Calculated properties

TiSe2 (space group P63mc) (+1.6% biaxial strain in the (0001) plane) was studied in r2SCAN, where its density of states within about 0.2 eV of the Fermi energy equals 0.243 states/eV per atom.
Within r2SCAN+SOC, orthorhombic PtSi (space group Pnma) (+1% uniaxial strain along [001]) is found to have a density of states within about 0.2 eV of the Fermi energy of 0.239 states/eV per atom, an E(ε) − E(0) of 1.022 meV/atom and a longitudinal stress in uniaxial tension (+) or compression (−) of 2.056 GPa.
Cs1 F6 Li1 Zn1 (space group P312) was studied in PBEsol, where its wavenumber of the lowest-lying optical phonon at the Brillouin zone centre (negative if imaginary) equals 61.26 cm-1.
Within r2SCAN, C2 Hf1 Nb1 (space group R-3m) is found to have a volume of 11.8 Å³/atom.
Ag2 Al3 La1 (space group P6/mmm) (lattice parameters set to LaPd2Al3 values) was studied in LDA (VWN), where its density of states within about 0.2 eV of the Fermi energy equals 0.292 states/eV per atom.
CsBi2F7 (space group Cmmm) (+1.5% uniaxial strain along [001], other dimensions held) was studied in r2SCAN, where its E(ε) − E(0) equals 1.842 meV/atom and its longitudinal stress in uniaxial tension (+) or compression (−) equals 1.996 GPa.
rock-salt TiC (under uniaxial strain of +0.5% in the [110] direction) was studied in MEAM (force field), where its volume equals 10.8 Å³/atom. In experiments on unstrained TiC (Fm-3m), the volume is 10.13 Å³/atom (diffraction).
S3 Sn2 Sr1 (space group C2/m) was studied in HSE06, where its theoretical Eg equals 1.12 eV.
As1 Ga3 In1 P3 (space group R3m) ((0001) biaxial strain, ε = -1%) was studied in r2SCAN, where its E(ε) − E(0) equals 2.424 meV/atom and its mean in-plane stress (negative in compression) equals -1.778 GPa.
Al5 Co4 Pt1 (space group P4/mmm) (under +2.25% shear between [110] and [001]) was studied in HSE06, where its theoretical Eg equals 0.00 eV.
Within PBEsol, LiAgAl2S4 (space group I-42m) is found to have a theoretical Eg of 2.28 eV.
Within HSE06, Pb2 S2 Se1 Sn1 (space group C2/c) is found to have a volume of 26.9 Å³/atom.
As2 Bi1 Sb1 (space group R3m) (under uniaxial strain of +1% in the [1-100] direction) was studied in LDA, where its wavenumber of the lowest-lying optical phonon at the Brillouin zone centre (negative if imaginary) equals 50.49 cm-1.
Within evGW0@r2SCAN, Ag1 Cu1 Mg1 Sn1 Te4 (space group I-4) (under uniaxial strain of +2% in the [001] direction, other dimensions fixed) is found to have a theoretical Eg of 0.58 eV.
Within PBEsol, Ag1 Al1 Se4 Si1 (space group I-4) (under uniaxial strain of +1% in the [001] direction) is found to have a theoretical direct gap Eg,dir of 2.038 eV.
Within HSE06, C2 Zr3 (space group P-3m1) ((11-20) biaxial strain, ε = -0.75%) is found to have a volume of 15.4 Å³/atom.
Within vdW-DF2, Cd1 Hg3 S2 Te2 (space group R3m) is found to have a ΔEf of -0.09 eV per atom.
C2 Nb2 Ti1 (space group Immm) was studied in r2SCAN, where its wavenumber of the lowest-lying optical phonon at the Brillouin zone centre (negative if imaginary) equals 200.0 cm-1.
Within r2SCAN, Ca1 Ga2 Ni1 Pt1 (space group I-4m2) is found to have a ΔEf of -0.67 eV per atom.
Within r2SCAN, KNaLiAsS4 (space group I-4) is found to have a mh* (harmonic average over directions) of 1.857 m0, a Γ-point frequency of the computational cell's topmost phonon branch of 407.0 cm-1 and an E_mix (ref. KNa2AsS4 and KLi2AsS4, both I-42m) of -9.525 meV/atom.
Within r2SCAN, Ca3MgPNI2 (space group Pm) is found to have a static k value of 14.3.
ZrNiAl-type LaPdSn (under uniaxial strain of +4.5% in the [11-20] direction) was studied in CHGNet 0.3.0 (machine-learned potential), where its volume equals 24.8 Å³/atom.
As4 B1 Ga2 In1 (space group R3m) ((0001) biaxial strain, ε = -2.4%) was studied in r2SCAN, where its density of states within about 0.2 eV of the Fermi energy equals 0.028 states/eV per atom, its E(ε) − E(0) equals 12.85 meV/atom and its mean in-plane stress (negative in compression) equals -4.078 GPa.
Ag2 C3 Cu1 N3 S2 Se1 (space group Cm) was studied in PBEsol, where its mean high-frequency relative permittivity equals 4.194 and its direction-averaged n(0) equals 2.048.
Si2GeP4 (space group Imma) was studied in HSE06, where its ΔEf equals 0.13 eV per atom.
Within HSE03, Ge1 Si3 (space group Fm-3m) is found to have a volume of 15.5 Å³/atom.
Within PBEsol, Cd1 Na1 P1 (space group F-43m) is found to have an isotropic shear modulus μ (Hill approximation) of 29.75 GPa, a Young's modulus (Voigt–Reuss–Hill average) of 74.60 GPa, an elastic modulus C11 of 96.39 GPa, an elastic modulus C12 of 27.53 GPa, an elastic modulus C44 of 26.99 GPa and a Poisson's ratio (Hill) of 0.254.
Within HSE06, Au2 Cu2 Mg2 Sc1 Zr1 (space group P-4m2) (lattice parameters set to Mg2ScZrAu2Ag2 values) is found to have a theoretical Eg of 0.00 eV.
rock-salt PbTe (space group Fm-3m) (+0.75% uniaxial strain along [110]) was studied in WC, where its volume equals 34.0 Å³/atom. When unstrained PbTe (Fm-3m) is measured, the volume is 33.73 Å³/atom (diffraction).
MgGa2 (space group P6/mmm) was studied in HSE06, where its ΔEf equals -0.11 eV per atom. Experiment gives MgGa2 (phase not stated) a formation enthalpy of -34.2 kJ/mol, or -0.11815 eV/atom (referred to solid Mg and solid Ga).
Ag3 Sb1 Te3 (space group R3c) was studied in PBEsol, where its wavenumber of the lowest-lying optical phonon at the Brillouin zone centre (negative if imaginary) equals 20.66 cm-1.
Within PET-OMat-S (machine-learned potential), Cd4 Mg1 Se2 Te3 (space group R3m) is found to have an isotropic shear modulus μ (Hill approximation) of 13.43 GPa, a Young's modulus (Voigt–Reuss–Hill average) of 36.00 GPa, an elastic modulus C11 of 59.13 GPa, an elastic modulus C12 of 28.30 GPa, an elastic modulus C13 of 24.76 GPa and an elastic modulus C33 of 64.08 GPa.